First-principles data

Heusler Ru₂NbGa [Fm3̄m, No. 225] / DFT (PBE) / density ρ 10.19 g cm⁻³ / energy above the convex hull of competing phases -241 meV atom⁻¹ / cohesion energy 6.27 eV per atom / D(EF) 0.07 per eV per atom
orthorhombic Ag₂Se [Cmcm, No. 63] / r2SCAN+D4 / density ρ 7.89 g cm⁻³ / energy above the convex hull of competing phases 29 meV atom⁻¹; vs expt.: Ag2Se (P212121): density = 8 g/cm³
rhombohedral Y₂Ni₉Al₈ [R3̄m, No. 166], no spin / r2SCAN meta-GGA / mean atomic volume 14 Å³/atom
orthorhombic CsYZnTe₃ [Cmcm, No. 63] / r2SCAN+rVV10 / magnetic moment per atom 0.0 μB per atom
tetragonal Hf₂Ga [I4/mcm, No. 140] / r2SCAN meta-GGA / bulk elastic modulus 125 GPa
K2CuBr2Cl2 [Cmmm] / r2SCAN+rVV10 / density ρ 2.94 g cm⁻³ / energy above the convex hull of competing phases 17 meV atom⁻¹ / cohesion energy 3.13 eV per atom
cubic BaF₂ [Fm3̄m, No. 225] / r2SCAN0 / mean atomic volume 20 Å³/atom; vs expt.: volume = 19.86 Å³/atom (diffraction)
monoclinic LiNiO₂ [C2/m, No. 12] / r2SCANh / calculated band gap 0.8 eV; vs expt.: LiNiO2 (R-3m): band gap = 0.4 eV (powder)
monoclinic Ba₂Cd(BO₃)₂ [C2/m, No. 12] / r2SCANh / mean atomic volume 14 Å³/atom
rhombohedral Y₂Au₄InSn [R3̄m, No. 166] / r2SCAN meta-GGA / mean atomic volume 21 Å³/atom
RhO3 [R-3c] / r2SCAN meta-GGA / magnetic moment per atom 0.0 μB per atom
tetragonal CsSnI₃ / r2SCAN+rVV10 / bulk elastic modulus 19 GPa
BaReO3Cl3 [Cc] / r2SCAN+rVV10 / ΔEf -2.0 eV per atom
monoclinic LaAsOSe₂ [P2₁/m, No. 11] / r2SCAN meta-GGA / density ρ 5.45 g cm⁻³ / energy above the convex hull of competing phases 10 meV atom⁻¹ / cohesion energy 4.71 eV per atom
tetragonal Zr₃GeO₈ [I4̄2m, No. 121] / r2SCAN meta-GGA / bulk elastic modulus 218 GPa
orthorhombic Yb₂NiCu [Amm2, No. 38] / DFT (PBEsol) / thermal pressure coefficient at 300 K (PBEsol) 2.20 MPa/K